Simulation summary

HSE06 run on AuCuRhSc [Pmmm, no. 47] (remark: doubtful: it includes the strain energy of another functional's geometry) finished: heat of formation = -0.72 eV/atom
PBEsol run on V2W [Fd-3m, no. 227] finished: mean density of states in a window of roughly ±0.2 eV centred on EF = 0.534 states/eV per atom, Voigt–Reuss–Hill shear modulus = 100.2 GPa, Hill Young's modulus EH = 265.4 GPa, C11 = 395.1 GPa, C12 = 181.5 GPa, C44 = 95.97 GPa
PBEsol run on RuFeRb2O6 [R3m, no. 160] finished: magnetic moment = 0.13 μ_B/atom
r2SCAN run on GaAl3P2As2 [Pmm2], at 6 GPa finished: cell parameter a = 3.860 Å, unit-cell edge length b = 3.860 Å, unit cell dimension c = 10.88 Å, theoretical density = 3.712 g cm⁻³, average distance from each atom to its closest neighbor = 2.354 Å, minimum distance from Al to its nearest neighbors = 2.331 Å
r2SCAN run on AlZn2AgSe2S2 [Fmm2, no. 42] finished: one-third of the trace of the high-frequency dielectric tensor = 5.863, n∞ (orientational average) = 2.421
rVV10 run on SeS [P1, no. 1], +3% (010) biaxial strain, out-of-plane dimension fixed (remark: doubtful: it relaxed to a cell whose proportions differ from the given one's by over 8%; without LO-TO splitting) finished: highest Γ-point phonon frequency = 383 1/cm
PBEsol run on InAgSe2 [R-3m, no. 166], under biaxial strain of +1.5% in the (11-20) plane (remark: without LO-TO splitting) finished: highest Γ-point phonon frequency = 161 1/cm; vs measured: unstrained InAgSe2 (I-42d): highest zone-centre phonon = 219 cm⁻¹ (single crystal, polarised far-infrared reflectivity at room temperature)
mBEEF run on VTe2 [P-3m1], +2.4% shear strain between [1-100] and [0001] (remark: doubtful: the cells may be in different spin or electronic states, so their differences needn't come from the stated change) finished: mean density of states in a window of roughly ±0.2 eV centred on EF = 0.626 states/eV per atom, average vF = 2.972 10⁵ m/s, spin polarisation in the vicinity of the Fermi level = 65.27 %, maximum local spin moment = 1.802 μB
PBEsol run on CdHe2HfF6 [Fm-3m, no. 225] finished: minimum optical phonon frequency ω_min at the Γ point (imaginary modes negative) = 36.50 1/cm, one-third of the trace of the high-frequency dielectric tensor = 2.140, n∞ (orientational average) = 1.463, optical anisotropy Δn (ne − no) = 0.000
HSE03 run on MgCa3Se4 [Imm2, no. 44] finished: calculated bandgap energy = 2.73 eV
LDA run on RhMnTiGe [F-43m, no. 216] finished: incompressibility = 243 GPa
r²SCAN+D3(BJ) run on ScNaS2 [R-3m] finished: one-third of the trace of the high-frequency dielectric tensor = 4.910, n∞ (orientational average) = 2.216
HSE06 run on ordered Hf2In0.5Ga0.5C [P-6m2, no. 187] (remark: without LO-TO splitting) finished: highest Γ-point phonon frequency = 614 1/cm
PBEsol run on Sr2OPo [P4/nmm] (remark: doubtful: two programs disagree under PBEsol) finished: optical anisotropy Δn (ne − no) = -0.150
r2SCAN run on Pb3Ge2Se2Te3 [R3m, no. 160] finished: volume = 30.1 Å³/atom
r2SCAN run on AlGa3N3As [Cm, no. 8] finished: mean density of states in a window of roughly ±0.2 eV centred on EF = 0.032 states/eV per atom
mBEEF run on ordered CdSn0.5Si0.5N2 [I-4, no. 82] finished: harmonic average of the effective mass of holes over crystal directions = 1.042 m_0
WC run on ordered BeZn1.5Cd0.5Se0.5S1.5Te [P1, no. 1] (remark: doubtful: it includes the strain energy of another functional's geometry) finished: mixing energy relative to Be2Zn3CdSe4Te2 and Be2Zn3CdS4Te2 in the P1 structure = 8.444 meV per atom
HSEsol run on ordered HgSn0.5Ge0.5As2 [I-42m, no. 121] finished: mean density of states in a window of roughly ±0.4 eV centred on EF = 0.070 states/eV per atom
PBEsol run on InY2CaC [P4/mmm, no. 123] finished: minimum optical phonon frequency ω_min at the Γ point (imaginary modes negative) = 77.74 1/cm, 300 K lattice-scattering resistivity in the basal plane = 129.9 μΩ cm, c-axis resistivity due to electron-phonon scattering at 300 K = 187.3 μΩ cm, λ = 0.659, electron mean free path (EMFP) at 300 K = 1.766 nm
SCAN0 run on Mg2GeZnO4 [Pmm2, no. 25] finished: calculated lowest direct band-gap energy E_dir = 4.292 eV
HSE06 run on Ga2S3 [Imm2, no. 44] finished: calculated lowest direct band-gap energy E_dir = 2.766 eV; vs measured: Ga2S3 (Cc): band gap = 3.4 eV
LDA run on ScYK2Te4 [P2/m, no. 10] finished: heat of formation = -1.41 eV/atom
PBEsol run on Zn2ScSbSO5 [P1, no. 1] (remark: without LO-TO splitting) finished: highest Γ-point phonon frequency = 645 1/cm